cubic Ba$_2$TbSbO$_6$ [Fm-3m, no. 225] by r²SCAN → nearest neighbours (Sb–O) 1.99 Å, nearest neighbours (Tb–O) 2.24 Å, nearest neighbours (Ba–O) 2.99 Å
tetragonal KRu$_4$O$_8$ [I4/m, no. 87] by r²SCAN → volume 11.8 Å³/atom; vs experiment: volume = 11.72 Å³/atom (diffraction)
monoclinic C$_{10}$H$_{14}$O$_2$ [Cc, no. 9] by r²SCAN+rVV10 → hole mass (at 3° from the normal to the bc plane) 3.5 m_e, hole mass (along b) 7.3 m_e, hole mass (at 3° from c) 24 m_e
monoclinic Ba$_3$SrPt [C2/m, no. 12] by r²SCAN+rVV10 → bulk modulus 12 GPa
triclinic CoSnF$_6$·6H$_2$O [P-1, no. 2] by r²SCAN+U+rVV10 → other spins edge below the valence band top 0.59 eV, other spins edge above the conduction band bottom 0.02 eV
KBaPS4 [Pnma] by r²SCAN+rVV10 → bulk over shear modulus 2.12, longitudinal sound speed 3.40 km/s, transverse sound speed 1.83 km/s, mean sound speed 2.04 km/s, Debye temperature 202 K, minimum lattice thermal conductivity 0.43 W/(m K)
monoclinic Bi$_2$FeF$_8$ [C2/m, no. 12] by r²SCAN+U+rVV10 → energy of formation -2.57 eV/atom
orthorhombic TaNb$_2$B$_4$ [Immm, no. 71] by r²SCAN → absorption of a small sphere in water (400 to 700 nm) 14 μm²/μm³, absorption of a small sphere in water (700 to 1350 nm) 5.5 μm²/μm³
tetragonal YTiGe [I4/mmm, no. 139] by r²SCAN → resistivity times mean free path along worst axis 60.0 ×10⁻¹⁶ Ω m², spin polarisation of current 56 %
monoclinic GdYBr$_3$ [C2/m, no. 12] by r²SCAN+rVV10 → largest spin moment within a sphere 7.11 μB
orthorhombic SrCa$_4$Pd [Immm, no. 71] by r²SCAN → interband ε2 (3 eV) 2.3, interband ε2 (5 eV) 2.2
Ag2 Br6 U1 [R-3, rhombohedral] by r²SCAN+U → nearest neighbours (U–Br) 2.80 Å, nearest neighbours (Ag–Br) 2.81 Å